Simulation summary

TaNbVC2 in #160 was studied in GGA-PBEsol, where its computed bandgap equals 0.00 eV.
A sheet of BiSbSe2Te (two layers, parallel, Se over Se) was studied in HSEsol (remark: doubtful), where its ionization energy equals 5.79 eV.
Within PBE+D3(BJ), 1T-TiSeS (superlattice, 1/1 stacking) is found to have an average volume per atom of 19.3 Å³/atom.
Within SCAN, HfTiN2 in P-6m2 (remark: doubtful: it includes the strain energy of another functional's geometry) is found to have a ΔHf of -1.87 eV/atom.
Experimentally, SiC (R3m) has a volume of 10.33 Å³/atom (diffraction). Within LDA, SiC in #187 is found to have an average volume per atom of 13.3 Å³/atom.
An ultrathin sheet of NbNI (180°-twisted bilayer, I-on-N stacking) was studied in LDA, where its work function equals 3.94 eV.
A sheet of InS (two layers, turned 180°, S over S) was studied in PBE+rVV10L, where its ionization energy equals 6.22 eV.
ordered Hf0.25Zr0.75N in #65 was studied in rSCAN, where its density of states N(E) averaged over approximately EF ± 0.4 eV equals 0.318 states/eV per atom.
An ultrathin sheet of Bi2SeTe2 (bilayer, parallel stacking, Te over Bi) was studied in PBE+D3, where its computed bandgap equals 0.62 eV.
FeZnSb2 in #164 was studied in GGA-PBE, where its net magnetic moment μ equals 0.26 μ_B/atom.
Pd2Fe2CoPtNi2 in Pmmm (2 + 2 superlattice) was studied in GGA-PBE, where its average distance from Co to its 12 nearest neighbors equals 2.608 angstrom.
ordered AlSb0.5As0.5 in #115 (superlattice, 1/1 stacking) was studied in LDA, where its ΔHf equals -0.32 eV/atom.
LiBiTi2O6 in #146 was studied in MACE-MPA-0 (machine-learned potential), where its ΔHf equals -2.59 eV/atom.
Within GGA-PBEsol, TiPtSiGe in Pm (1 + 1 superlattice) is found to have a density of states N(E) averaged over approximately EF ± 0.4 eV of 0.434 states/eV per atom.
Within LDA, MnCoPtNi in #47 (remark: doubtful: it includes the strain energy of another functional's geometry) is found to have a ΔHf of 0.01 eV/atom.
CdZnO2 in P4/mmm was studied in SevenNet-l3i5 (machine-learned potential), where its average volume per atom equals 12.2 Å³/atom.